Calculated properties

At the r²SCAN+rVV10 level, substitutional As on the S site in Rh2NiS4 (#141) (1 in 16) shows a D(E) averaged from about 0.4 eV below to about 0.4 eV above EF of 0.552 states/eV per atom.

At the DFT (PBEsol) level, the (11-20) surface of Ba2Pt6GaAs (R-3m) (6.7 Å film) shows a WF of 4.42 eV.

At the DFT (PBEsol) level, a slab model of the (110) surface of In2MgSr3 (about 9 Å thick, with Sn for the outermost In) shows a WF of 3.17 eV.

At the vdW-DF-cx level, neutral antisite Pb on the Se sublattice in SnPb3S3Se (#160) (32-atom cell, from the pure elements) (remark: doubtful: it includes the strain energy of another functional's geometry) shows a defect formation enthalpy ΔHf of 3.15 eV.

At the vdW-DF-cx level, a slab model of the (010) surface of AlIrLa (about 8 Å thick (on the ordered crystal's own axes), with Sb for the outermost Al) shows a WF of 3.15 eV.

At the r2SCAN meta-GGA level, the (101) CuFe4Hf5 surface (#123) (6.1 Å film) shows a WF of 3.91 eV.

According to HSE06 hybrid DFT, the (001) WNiO4 surface (#14) (5.0 Å film) has a max. atomic spin moment ms of 1.722 Bohr magnetons.

At the DFT (PBEsol) level, substitutional I on the Se site in BiLa3Se2 (#164) (1 in 8) shows a ΔE_sub of 1.54 eV.

According to r2SCAN meta-GGA, a neutral vacant Cu site in Cu2AgNi (#123) (32-atom cell) has a mean outward relaxation of the nearest neighbours around the defect of -0.036 Å and a maximum change in position of a host atom of 0.117 Å.

According to r²SCAN+D3(BJ)-ATM, substitutional Y on the Sc site in AlGaScN3 (#36) (1 in 4) has a ΔE_sub of 0.83 eV.

According to PBEsol+DMFT, a (001) film of CoPt (about 7 Å thick, with Rh for the outermost Pt) has a theoretical energy band gap of 0.00 eV.

According to HSE06 hybrid DFT, Ca4Fe4P4CN3 (I4mm) has a D(E) averaged from about 0.4 eV below to about 0.4 eV above EF of 0.193 states/eV per atom and an E_mix (ref. CaFePN and CaFePC, both P4/nmm) of 50.54 meV atom⁻¹.

According to HSE06 hybrid DFT, substitutional N on the O site in Hf3O (#182) (1 in 6) has a D(E) averaged from about 0.4 eV below to about 0.4 eV above EF of 0.405 states/eV per atom.

At the DFT (PBEsol) level, a slab model of the (10-11) surface of PtRh (about 9 Å thick ({533} on the underlying cubic axes), with Ni for the outermost Pt) shows a D(E) averaged from about 0.2 eV below to about 0.2 eV above EF of 1.810 states/eV per atom, an electron spin polarization in an energy window around EF of -3.01 % and a max. atomic spin moment ms of 0.652 Bohr magnetons.

According to DFT-LDA, substitutional Ag on the In site in In2ZnZr3 (#123) (1 in 18) (remark: doubtful: it includes the strain energy of another functional's geometry) has a ΔE_sub of 0.52 eV.

According to DD-PBE0, Ba3MgTaNbO9 (P3m1) has a theoretical largest Eg near the Fermi energy of 5.087 eV and a theoretical occupied-unoccupied gap of 5.087 eV.

According to r2SCAN meta-GGA, Hf3Ir2CuAl3 (P-62m) has a mean atomic volume of 16.7 Å³/atom.

At the r2SCAN meta-GGA level, substitutional Ta on the Ca site in PtCaGe (#198) (1 in 8) shows a D(E) averaged from about 0.4 eV below to about 0.4 eV above EF of 0.384 states/eV per atom.

At the DFT (PBEsol) level, the (11-20) SnSi3C surface (#160) (7.4 Å film) (remark: doubtful: the cell isn't fully relaxed) shows a WF of 4.61 eV.

At the PET-OMAD-S (machine-learned potential) level, Hg2Mg2TeSe3 (#6) shows a formation energy per atom of -0.62 eV/atom.

At the DFT (PBEsol) level, the (110) NiMnN2 surface (#122) (9.0 Å film) shows a WF of 5.11 eV.

At the HSE06 hybrid DFT level, a neutral Y interstitial in CoRu3Y2Si4 (#115) (30-atom cell, from the pure elements) (remark: doubtful: it includes the strain energy of another functional's geometry) shows a defect formation enthalpy ΔHf of 5.42 eV.

At the DD-r²SCANH level, substitutional Te on the I site (site 2 of 3) in GeI2 (#166) (16.7% Te) (remark: doubtful: the moment doesn't fit the electron count, so bands are partly filled on this k-mesh) shows a theoretical largest Eg near the Fermi energy of 1.244 eV, a theoretical occupied-unoccupied gap of 0.000 eV, a total spin moment ms of the cell of 0.625 Bohr magnetons and a max. atomic spin moment ms of 0.235 Bohr magnetons. Experiment gives undoped GeI2 (P-3m1) a band gap of 2.59 eV (optical measurement).

According to HSE06 hybrid DFT, GaSr2Te4 (#11) (remark: doubtful: it includes the strain energy of another functional's geometry) has a formation energy per atom of -1.20 eV/atom.

According to HSE06 hybrid DFT, the (11-20) Al3GaAs3Sb surface (#156) (10.2 Å film) has a specific surface energy of 0.58 J/m2.

At the HSE06 hybrid DFT level, WNbTaHfC4 (#8) shows a theoretical energy band gap of 0.00 eV.

According to DFT (PBEsol), the (100) NbTiSb surface (#129) (8.8 Å film) has a specific surface energy of 1.89 J/m2.

At the LDA (VWN) level, Pt3ZnMgSi (#160) shows a D(E) averaged from about 0.4 eV below to about 0.4 eV above EF of 0.254 states/eV per atom.

At the DFT (PBEsol) level, Rb6Tl3AsP2 (C2) shows a compression modulus of 16 GPa.

At the DFT (PBEsol) level, the (010) surface of TlHfS2F (P21/m) (5.5 Å film) shows an EA of 4.47 eV.

According to r2SCAN meta-GGA, a neutral vacant N site (next to 3 Hf and 3 Zr) in Sn2Zr3HfN2 (#156) (32-atom cell) has a mean outward relaxation of the nearest neighbours around the defect of 0.005 Å and a maximum change in position of a host atom of 0.031 Å.

At the HSE06 hybrid DFT level, AgLiCs2Br3Cl (#99) shows a formation energy per atom of -1.59 eV/atom.